HfO<sub>5</sub>C<sub>4</sub> (P4/m, #83) was studied in r²SCAN+rVV10, where its calculated energy band gap equals 3.02 eV.

Within hybrid DFT (HSE06), W<sub>2</sub>RbCsO<sub>6</sub>F<sub>2</sub> (P1, #1) is found to have a calculated energy band gap of 3.04 eV.

BeBrCl (Pmm2, #25) was studied in hybrid DFT (HSE06), where its calculated energy band gap equals 5.09 eV.

ZnC8N6 (Pmna) was studied in hybrid DFT (HSE06), where its calculated energy band gap equals 4.27 eV.

BiSr<sub>3</sub>KO<sub>6</sub> (R-3c, #167) was studied in DFT (r2SCAN), where its calculated energy band gap equals 2.22 eV.

SnBaP<sub>2</sub>Se<sub>6</sub> (P2<sub>1</sub>, #4) was studied in hybrid DFT (HSE06), where its calculated energy band gap equals 2.78 eV.

Er3CuSiS7 (P63) was studied in hybrid DFT (HSE06) (remark: 4f levels left out), where its calculated energy band gap equals 2.79 eV.

In<sub>3</sub>AsSe<sub>2</sub>Br<sub>2</sub> (Imm2, #44) was studied in hybrid DFT (HSE06), where its calculated energy band gap equals 1.97 eV.

lithium orthoniobate (Li<sub>3</sub>NbO<sub>4</sub>) (C2, #5) was studied in DD-r²SCANH with spin-orbit coupling, where its calculated energy band gap equals 5.60 eV.

Within DFT (r2SCAN), HfIrSn4 (P4/nbm) is found to have a calculated energy band gap of 0.00 eV.

GeWO<sub>4</sub> (Cc, #9) (start: r²SCAN) was studied in GW (G0W0@r²SCAN), where its calculated energy band gap equals 2.31 eV.

Within rev-vdW-DF2, Na<sub>3</sub>HO (R3c, #161) is found to have a calculated energy band gap of 2.68 eV.

Within hybrid DFT (HSE06), Pd<sub>2</sub>HgSe<sub>3</sub> (R-3m, #166) is found to have a calculated energy band gap of 0.11 eV.

PtAc<sub>2</sub>O<sub>2</sub> (I4/mmm, #139) was studied in hybrid DFT (HSE06), where its calculated energy band gap equals 1.68 eV.

Ga2BrF (I-4m2) was studied in HSE06+D3, where its calculated energy band gap equals 2.36 eV.

SrGeN<sub>2</sub> (I-42d, #122) was studied in DFT (r2SCAN), where its calculated energy band gap equals 3.23 eV.

CuLaGeTe<sub>3</sub> (Cmcm, #63) was studied in hybrid DFT (HSE06), where its calculated energy band gap equals 0.88 eV.

Within hybrid DFT (HSE06), BCTSe (BaCu<sub>2</sub>SnSe<sub>4</sub>) (Ama2, #40) is found to have a calculated energy band gap of 1.54 eV. As measured, BaCu2SnSe4 (Ama2) has a band gap of 1.72 eV (orthorhombic).

W<sub>4</sub>Ta (I4/m, #87) was studied in DFT (r2SCAN), where its calculated energy band gap equals 0.00 eV.

Within DFT (r2SCAN), Mo<sub>2</sub>InCsO<sub>8</sub> (P-3, #147) is found to have a calculated energy band gap of 4.53 eV.

Within evGW0, NbLi<sub>2</sub>KS<sub>4</sub> (I-42m, #121) is found to have a calculated energy band gap of 4.07 eV.

Within rev-vdW-DF2, ordered BiI<sub>0.5</sub>Br<sub>0.5</sub> (C2/m, #12) is found to have a calculated energy band gap of 0.45 eV. When BiI0.5Br0.5 (alloy, C2/m) is measured, the band gap is 0.1 eV (77 K, laser ARPES on cleaved).

Within hybrid DFT (HSE06), ZrGe2O6 (C2) is found to have a calculated energy band gap of 6.02 eV.

Within hybrid DFT (HSE06), CaSr<sub>2</sub>ICl<sub>5</sub> (Pca2<sub>1</sub>, #29) is found to have a calculated energy band gap of 5.15 eV.